Calculated properties

According to rev-vdW-DF2, substitutional yttrium on the zirconium site (Y_Zr) in ZrNiCuSi2 (space group I-4m2) (1 out of 5) has a density of states N(E) averaged over approximately E_F ± 0.4 eV of 0.328 states/eV per atom.

At the optB88-vdW level, LaPtInGa2 (space group P4/nmm) shows a density of states N(E) averaged over approximately E_F ± 0.4 eV of 0.437 states/eV per atom.

At the HSE06 level, substitutional strontium on the barium site (Sr_Ba) in BaIrCu (space group C2/m) (1 out of 12) shows a density of states N(E) averaged over approximately E_F ± 0.4 eV of 0.279 states/eV per atom.

According to PBEsol, Si substituting for As (site 2 of 2) in La6GeAs3S2 (space group P-1) (1 in 9) has a density of states N(E) averaged over approximately E_F ± 0.4 eV of 0.323 states/eV per atom.

According to HSE06, substitutional aluminum on the nickel site (Al_Ni) in Mn5Ni (space group P-62m) (with 25% aluminum) has a density of states N(E) averaged over approximately E_F ± 0.4 eV of 0.717 states/eV per atom.

At the r2SCAN+D3(BJ) level, substitutional antimony on the selenium site (Sb_Se) (site 2 of 3) in TaW3S2Se6 (space group P-6m2) (with 4.17% antimony) shows a density of states N(E) averaged over approximately E_F ± 0.4 eV of 0.285 states/eV per atom.

At the AM05 level, ScPd14Au (space group P4/mmm) shows a density of states N(E) averaged over approximately E_F ± 0.4 eV of 1.379 states/eV per atom.

According to rev-vdW-DF2, substitutional cesium on the barium site (Cs_Ba) in BaPt4In (space group F-43m) (1 out of 4) has a density of states N(E) averaged over approximately E_F ± 0.4 eV of 0.456 states/eV per atom.

At the HISS level, substitutional lanthanum on the strontium site (La_Sr) in SrCa2Zn2 (space group C2/m) (1 out of 5) shows a density of states N(E) averaged over approximately E_F ± 0.4 eV of 0.670 states/eV per atom.

According to r2SCAN, Al substituting for Sn (14-fold site) in Nb4Sn3 (space group I4/mmm) (1 in 15) has a density of states N(E) averaged over approximately E_F ± 0.4 eV of 0.535 states/eV per atom.

At the r2SCAN level, substitutional zirconium on the hafnium site (Zr_Hf) (site 1 of 3) in Hf5N4 (space group R-3m) (1 out of 20) shows a density of states N(E) averaged over approximately E_F ± 0.4 eV of 0.404 states/eV per atom.

According to HSE06, a neutral missing lead atom (v_Pb) in La5Pb3Se (space group P6_3/mcm) (36-atom host supercell) has a density of states N(E) averaged over approximately E_F ± 0.4 eV of 0.656 states/eV per atom.

At the r2SCAN level, YHfCu10 (space group Pmmm) shows a density of states N(E) averaged over approximately E_F ± 0.4 eV of 0.567 states/eV per atom.

At the PBEsol level, LaCo (space group R-3m) shows a density of states N(E) averaged over approximately E_F ± 0.4 eV of 1.512 states/eV per atom.

At the HSE06 level, substitutional copper on the magnesium site (Cu_Mg) in MgTi3C (space group Pm-3m) (1 out of 7) shows a density of states N(E) averaged over approximately E_F ± 0.4 eV of 0.414 states/eV per atom.

At the PBEsol level, SrLa5Ag6 (space group Cmmm) shows a density of states N(E) averaged over approximately E_F ± 0.4 eV of 0.981 states/eV per atom, an arithmetic mean of the Voigt and Reuss shear moduli of 17.52 GPa, a VRH Young's modulus of 47.41 GPa, a ν (Hill average) of 0.353, a longitudinal sound velocity v_l (polycrystalline) of 3.225 km s⁻¹ and a polycrystalline transverse sound velocity of 1.538 km s⁻¹.

In experiments on Ni3Al (Pm-3m), the ordered moment is 0.075 μB (cubic Cu3Au type (L1_2), for Ni, magnetisation). According to LDA, γ′-trinickel aluminide (space group Pm-3m) has a density of states N(E) averaged over approximately E_F ± 0.4 eV of 1.048 states/eV per atom, a spin polarization around the Fermi energy of -15.94 % and a largest single-site spin moment (m_max) of 0.187 μ_B.

At the r2SCAN level, B2 CoAl (space group Pm-3m) shows a density of states N(E) averaged over approximately E_F ± 0.4 eV of 0.438 states/eV per atom.

According to r2SCAN+D3(BJ)-ATM, substitutional oxygen on the nitrogen site (O_N) (next to 6 Ti) in Ti2V2AlN3 (space group P6_3/mmc) (with 5.56% oxygen) has a density of states N(E) averaged over approximately E_F ± 0.4 eV of 0.530 states/eV per atom.

At the r2SCAN level, PrBi2O4Br (space group P4/mmm) shows a density of states N(E) averaged over approximately E_F ± 0.4 eV of 0.335 states/eV per atom, a spin polarization around the Fermi energy of 94.93 % and a largest single-site spin moment (m_max) of 1.897 μ_B.

At the r2SCAN+SOC level, neutral antisite lanthanum on the magnesium sublattice (La_Mg) in MgLa2Cu3Zn4 (space group P-4m2) (40-atom host supercell) shows a density of states N(E) averaged over approximately E_F ± 0.4 eV of 0.662 states/eV per atom.

According to r2SCAN+SOC, BaSi6 (space group Cmcm) has a density of states N(E) averaged over approximately E_F ± 0.4 eV of 0.304 states/eV per atom.

At the HSE12 level, V2Mo2Ge3Si5 (space group Amm2) shows a density of states N(E) averaged over approximately E_F ± 0.4 eV of 0.265 states/eV per atom.

At the PBEsol level, a neutral missing oxygen atom (v_O) (site 1 of 5) in Zr2O (space group P312) (36-atom host supercell) shows a density of states N(E) averaged over approximately E_F ± 0.4 eV of 0.459 states/eV per atom.

According to r2SCAN, substitutional chromium on the molybdenum site (Cr_Mo) (next to 2 Mo and 6 V) in V3Mo4 (space group R-3) (1 out of 16) has a density of states N(E) averaged over approximately E_F ± 0.4 eV of 0.735 states/eV per atom.

According to r2SCAN, a neutral Au vacancy in Ba8RhAu2Cu (space group P2/m) (24-atom cell) has a density of states N(E) averaged over approximately E_F ± 0.4 eV of 0.763 states/eV per atom.

At the PBEsol level, a neutral missing palladium atom (v_Pd) (11-fold site) in SrPd6Sb4 (space group P-6m2) (33-atom host supercell) shows a density of states N(E) averaged over approximately E_F ± 0.4 eV of 0.465 states/eV per atom.

At the HISS level, a neutral missing antimony atom (v_Sb) (site 1 of 5) in In6AsSb5 (space group P4mm) (24-atom host supercell) shows a density of states N(E) averaged over approximately E_F ± 0.4 eV of 0.344 states/eV per atom.

At the PBEsol level, Ba5GaSi2 (space group I4/mcm) shows a density of states N(E) averaged over approximately E_F ± 0.4 eV of 0.904 states/eV per atom.

At the MS-B86bl level, Pd7BiAs2 (space group Fmmm) shows a density of states N(E) averaged over approximately E_F ± 0.4 eV of 0.445 states/eV per atom.

According to PBEsol, substitutional gadolinium on the neodymium site (Gd_Nd) in C15 NdPt2 (1 out of 8) has a density of states N(E) averaged over approximately E_F ± 0.4 eV of 2.189 states/eV per atom, a spin polarization around the Fermi energy of 73.48 %, a cell spin magnetic moment of 29.88 μ_B and a largest single-site spin moment (m_max) of 7.002 μ_B.

At the LDA level, Mg9LaSc2 (space group C2/m) shows a density of states N(E) averaged over approximately E_F ± 0.4 eV of 0.882 states/eV per atom.